According to r²SCAN+rVV10, the (0 1 1) facet of C2H4O2SeS (space group Pc, monoclinic) has a surface energy of 0.18 J/m².
At the r2SCAN level, the (010) surface of TbY2Pd (space group Pnma) shows a work function of 2.89 eV.
According to r2SCAN, Co8Ga (space group I4/mmm) has a bulk modulus of 197 GPa.
At the r2SCAN level, Sc3SiSe2 (space group C2/c, monoclinic) shows an elongation of the equilibrium shape of 1.02, a flatness of the equilibrium shape of 1, a mean surface energy of the equilibrium shape of 0.67 J/m², a formation energy of a 5 nm particle of -1.417 eV per atom and a sphericity of the equilibrium shape of 0.81.
According to r2SCAN, CdZn2S3 (space group C2221) has a volume of 21.3 Å³ per atom.
According to r2SCAN, the ruthenium boride Ru7B3 (space group P6_3mc, hexagonal) has a volume of 11.3 Å³ per atom. When Ru7B3 (P63mc) is measured, the volume is 11.37 Å³/atom (diffraction).
At the r²SCAN+U level, the (01-12) surface of delafossite AgFeO2 (space group R-3m) shows an ionization energy of 5.37 eV.
According to r2SCAN, the (21-31) facet of breithauptite (NiSb) (non-spin-polarized) has a surface energy of 1.01 J/m².
According to r2SCAN, the (1 0 5) facet of Mg2Ag5Ga3 intermetallic (space group P4/mmm, tetragonal) has a work function of 4.30 eV.
At the r2SCAN level, the (10-1) surface of Ag8GaAl2 (space group P21/m) shows a surface energy of 0.88 J/m².
At the r2SCAN level, the (112) surface of Y3In5 (space group Cmcm) shows a work function of 4.00 eV.
According to r²SCAN, against HSE06's band edges, substitutional Li on the Mg site in Mg3BN3 (space group P4/mmm, tetragonal) has a defect's deepest level, from the nearer band edge of 0.55 eV and a dopant acceptor level above the valence-band top of 0.55 eV.